First-principles data

When Be2PN3 in Imm2, no. 44 is calculated with derived from the RPA on formation and cohesion (on PBEsol's orbitals), the formation energy per nitrogen atom in the random phase approximation is -2.12 eV.

We ran r2SCAN meta-GGA on W3Zr2C5 in P6_3/mmc, no. 194 and found that its atomic volume is 11.2 Å³ per atom.

We ran r2SCAN meta-GGA on VO in C2/m, no. 12 and found that its atomic volume is 10.2 Å³ per atom. Experiment gives VO (Fm-3m) a volume of 8.74 Å³/atom (diffraction).

We ran r2SCAN meta-GGA on Co2Mg in Fd-3m, no. 227 and found that its atomic volume is 13.2 Å³ per atom.

When CuCsCl3 in Pbcn, no. 60 is calculated with r2SCAN meta-GGA, the maximum magnetic moment on an individual atom is 0.59 μB, the J_s is 0.00 T and the energy change from FM to the most stable non-FM ordering is -2 meV per magnetic atom. Experiment gives CuCsCl3 (phase not stated) an ordered moment of 0.58 μB (for Cu, 4.2 K, neutron diffraction).

When AlBeLiF6 in P312, no. 149 is calculated with r2SCAN meta-GGA, the net spin moment is 0.00 μB per atom.

When ordered Hg4I0.5Br0.5 in R3m, no. 160 is calculated with optB86b-vdW, the net spin moment is 0.00 μB per atom.

When ZnMg2N2 in C2/c, no. 15 is calculated with HSE06 hybrid DFT, the theoretical band-gap energy is 2.15 eV.

When ZnSiP2 in P-4m2 is calculated with r2SCAN+rVV10, the ΔE_f is -0.35 eV/atom. Experimentally, ZnSiP2 (I-42d) has a formation enthalpy of -123.9 kJ/mol.

When Er2Cs3Sb3 in Cmcm, no. 63 is calculated with HSE06 hybrid DFT (remark: 4f levels left out), the theoretical band-gap energy is 1.17 eV.

When VTa3O6 in P6_3/mcm, no. 193 is calculated with DFT (PBE), the maximum magnetic moment on an individual atom is 1.75 μB, the J_s is 0.21 T, the magnitude of the spin polarisation of the Fermi-level density of states is 86 % and the energy change from FM to the most stable non-FM ordering is 30 meV per magnetic atom.

When TlOF in Pmn21 is calculated with HSE06 hybrid DFT, the theoretical band-gap energy is 0.82 eV.

When MnS·H2O in Pmmn, no. 59 is calculated with r2SCAN+rVV10, the maximum magnetic moment on an individual atom is 3.99 μB, the J_s is 0.00 T and the energy change from FM to the most stable non-FM ordering is -101.1 meV per magnetic atom.

We ran r2SCAN+rVV10 on NaRhS2 in P63/mmc and found that its ΔE_f is -0.93 eV/atom.

When LaTiOsO6 in P2/c is calculated with r2SCAN meta-GGA, the net spin moment is 0.00 μB per atom.

We ran r2SCAN meta-GGA on NiFeLi4Si6 in P-3m1, no. 164 and found that its density ρ is 3.23 g/cm3, its decomposition energy ΔE_d (compound minus competing phases) is 42 meV atom⁻¹, its cohesion energy is 3.90 eV/atom and its total density of states (TDOS) at E_F is 0.24 per eV per atom.